DFT results

optB88-vdW gives sodium trititanate (Na₂Ti₃O₇) in P2₁/m, monoclinic a V/N of 12 Å³ per atom. In experiments on it, the volume is 12.16 Å³/atom (diffraction).
revPBE+D3 predicts that gray tin (tin) has a bulk modulus B of 40 GPa. Experimentally, Sn (Fd-3m) has a bulk modulus of 43 GPa (diamond cubic (alpha)).
PBE+D3 predicts that inverse spinel iron orthotitanate in Imma, orthorhombic (remark: D3 may have made this false) has a V/N of 11 Å³ per atom. Experiment gives Fe2TiO4 (Fd-3m) a volume of 11.14 Å³/atom (diffraction).
BEEF-vdW predicts that bismuth thiophosphate (BiPS₄) in Ibca, orthorhombic has a computed direct gap Eg^dir of 1.68 eV.